Computed values

We ran HSE06 on Nb2MoO8 (Cmm2) (+3% biaxial strain in the (001) plane, other dimensions held) and found that its mean distance to the nearest neighbour is 1.849 Å, its shortest distance from O to its first shell of neighbours is 1.690 Å and its longest distance from O to its first shell of neighbours is 2.284 Å.
We ran LDA on Al2Zr2Se3S3 (Pm) (on the lattice of Sc2Zr2Se3S3) and found that its density of states within about 0.2 eV of the Fermi level is 0.367 states/eV per atom.
We ran r2SCAN on CdHg3MgSe5 (Imm2) (at 1.5 GPa) and found that its onset of strong absorption (10 per μm) is 2.036 eV, its reflectance at 589 nm is 27.14 %, its refractive index at 589 nm is 3.075, its refractive index at 193 nm is 2.001 and its extinction coefficient at 193 nm is 1.535.
When Y2Co6Al3B (P-6m2) (-3% uniaxial strain along [0001]) is calculated with HSE06 (remark: doubtful), the magnetic moment is 0.69 μB per atom.
When Ni2B (I4/mcm) (+1% uniaxial strain along [001]) is calculated with WC, the density of states within about 0.2 eV of the Fermi level is 0.599 states/eV per atom.
We ran PBEsol on Ni3Mo2Al (P4/mmm) (remark: without LO-TO splitting) and found that its highest zone-center phonon is 333 cm⁻¹.
We ran LDA on B2S2O9 (C2) (+1.5% biaxial strain in the (001) plane) (remark: doubtful) and found that its hole mass (harmonic mean over directions) is 2.992 m_e.
We ran PBEsol on VFe2Al (Fm-3m) (-1% biaxial strain in the (001) plane) and found that its density of states within about 0.2 eV of the Fermi level is 0.107 states/eV per atom, its energy relative to the unstrained cell is 3.598 meV/atom and its mean in-plane stress, positive in tension is -5.121 GPa.
When WSn2S5Se (P3m1) is calculated with r2SCAN+rVV10, the formation energy is -0.49 eV per atom.
When Fe2Pt3Ni2 (C2/m) is calculated with r2SCAN, the magnetic moment is 1.26 μB per atom.
When Cd9Li (Pmmm) is calculated with optPBE-vdW (remark: doubtful: it relaxed to a cell whose proportions differ from the given one's by over 8%), the volume is 22.8 Å³ per atom.
When CuV2O6 (P-1) (-2% uniaxial strain along [001]) is calculated with HSE06, the largest spin moment on one atom is 0.767 μB. Experiment gives unstrained CuV2O6 (triclinic, P-1) an ordered moment of 0.7 μB (for Cu, 0 K, powder neutron diffraction with NMR extrapolation).
When CuTa2O6 (P-421m) is calculated with PBEsol+SOC, the largest spin moment on one atom is 0.622 μB and the largest orbital moment on one atom, in size is 0.102 μB.
We ran LDA on La4PbAsTe2 (P2/m) and found that its density of states within about 0.2 eV of the Fermi level is 0.347 states/eV per atom.
When Nb6AlPb (Pm-3) is calculated with PET-OMAD-S (machine-learned potential), the formation energy is -0.05 eV per atom.
When UPtGa5 (P4/mmm) is calculated with HSE06 (remark: doubtful), the magnetic moment is 0.29 μB per atom.